DFT results

formula; space group; system; theory; remark; result; expt.
SnSiGe2; I-42d; +2% uniaxial strain along [001]; GFN1-xTB (tight binding); -; min. optical phonon freq. at Γ (imag. as negative) 44.11 1/cm; -
Al5Ta3W2; P4/mmm; lattice parameters set to Ta3W2Ru5 values; GGA-PBEsol; -; computed bandgap energy 0.00 eV; -
CuO2Zn; Pmma; -; rVV10; -; "theoretical density 5.013 g/cm^3; ⟨dNN⟩ 1.980 Å; a-axis length 5.618 Å; b 5.622 Å; lattice parameter c 3.375 Å; mean bond length between the Cu site and its 4 nearest neighbours 1.973 Å"; -
Ge2Pd3PtSi2; Pm; -; PET-MAD-S 1.6 (machine-learned potential); -; "G_VRH 60.82 GPa; VRH-averaged elastic modulus E 159.5 GPa; ν_VRH 0.311; aggregate compressional wave velocity VP 4.823 km s⁻¹; vt (polycrystal) 2.525 km s⁻¹; θD from elastic constants 336.7 K"; -
MnSe2Zn; P-6m2; -; GGA-PBE; -; cell volume per atom 24.1 Å^3/atom; -
LiFeP; P4/nmm; +1.5% uniaxial strain along [110]; LDA; -; computed bandgap energy 0.00 eV; -
ordered Zr0.5Hf0.5O2; P-4m2; -; LAK; doubtful: it includes the strain energy of another functional's geometry; ΔHf -3.84 eV per atom; -
ordered In0.75Ga0.25P; Cm; -; GGA-PBEsol; -; "vt (polycrystal) 2.777 km s⁻¹; θD from elastic constants 319.4 K"; -
cubic titanium dioxide; Fm-3m; -; GGA-PBE; without LO-TO splitting; top zone-centre optical mode 562 1/cm; TiO2 (P42/mnm): highest zone-centre phonon = 828 cm⁻¹ (300 K, polarised Raman)
La2TiVO6; P4/mmm; -; r²SCAN; -; net spin moment 0.22 μB per atom; -
ordered Cd0.8Hg0.2Te; P3m1; -; PET-MAD-S 1.6 (machine-learned potential); -; min. optical phonon freq. at Γ (imag. as negative) 11.00 1/cm; -
Ge2Si; P3m1; ε_[11-20] = +1.5%, uniaxial; GGA-PBEsol; -; cell volume per atom 22.1 Å^3/atom; -
ZrMoN2; P-3m1; -; r²SCAN; -; cell volume per atom 11.1 Å^3/atom; -
TlCdCl3; Pm-3m; -; GW (G0W0@LDA); -; computed min. direct gap 4.513 eV; -
TiSnS4; P3m1; -; PBE+D3(BJ); -; harmonic average of the effective mass of holes over crystal directions 0.754 m_e; -
O6Pb2SnZr; Amm2; (100)-plane biaxial strain: -3%; LDA; -; computed min. direct gap 2.713 eV; -
marcasite-type FeP2; Pnnm; -; GGA-PBEsol; -; ΔHf -0.68 eV per atom; formation enthalpy = -46 kcal/mol, or -0.665 eV/atom (298 K)
AgCu3O2; R-3m; -; SevenNet-0 (machine-learned potential); -; min. optical phonon freq. at Γ (imag. as negative) 77.08 1/cm; -
C3HfTa2; C2/m; -; GGA-PBE; -; computed bandgap energy 0.00 eV; -
Ge2O8SiSn; Immm; -; GGA-PBEsol; -; "a-axis length 5.850 Å; b 6.257 Å; lattice parameter c 6.387 Å; theoretical density 5.967 g/cm^3; ⟨dNN⟩ 1.851 Å"; -
NNbTa; P3m1; lattice parameters set to TaNbC values; GGA-PBE; -; "DOS within ~0.2 eV of EF 0.442 states/eV per atom; mean magnitude of the group velocity on the Fermi surface 5.810 10⁵ m/s; orientationally averaged unscreened plasma frequency 5.729 eV; Drude plasma frequency for light polarized in the basal plane 5.363 eV; bare c-axis plasma frequency ωp,c 6.399 eV; basal-plane ρλ 11.18 10⁻¹⁶ Ω m²"; -
ordered In2Te2.5S0.5; Cm; -; HSE06@PBE; -; computed min. direct gap 1.281 eV; -
GeHf2O6; C222; -; r2SCAN0; -; computed min. direct gap 7.016 eV; -
Fe6GaSi; P4/mmm; at 10 GPa; GGA-PBE; -; "DOS within ~0.2 eV of EF 0.606 states/eV per atom; near-EF spin polarization -37.59 %; maximum site-projected spin moment 2.281 Bohr magnetons"; -
yttrium scandate (YScO3); P3m1; -; GW (G0W0@PBE); -; computed bandgap energy 5.56 eV; YScO3 (amorphous): band gap = 6.0 eV (film)
LuF3; P-3m1; -3.6% uniaxial strain along [0001], other dimensions held; GGA-PBE; -; "strain energy 20.46 meV per atom; uniaxial normal stress (compression negative) -13.36 GPa"; -
MnAuAl4; I422; +0.75% uniaxial strain along [001]; GGA-PBE; doubtful; strain energy 0.426 meV per atom; -
O6PbSrTi2; I-42m; at 12 gigapascals; GGA-PBEsol; -; computed min. direct gap 1.841 eV; -
cubic tungsten(VI) oxide; -; ε_[110] = -1%, uniaxial; GW (G0W0@PBE); -; computed min. direct gap 2.104 eV; unstrained WO3 (P21/c): smallest direct gap = 3.5 eV (direct optical gap, photoelectrochemical)
ordered Sc0.25In0.75N; Pm-3m; (001)-plane biaxial strain: -1.5%; GGA-PBEsol; -; cell volume per atom 12.1 Å^3/atom; -
MgZnGeSb2; P-6m2; at 0.5 GPa; r²SCAN; -; cell volume per atom 26.1 Å^3/atom; -
BaSrTi2O6; R3m; -0.8% biaxial strain in the (0001) plane; rigid-ion Morse (force field); doubtful; "strain energy 1.923 meV per atom; mean biaxial stress (tension positive) -3.131 GPa"; -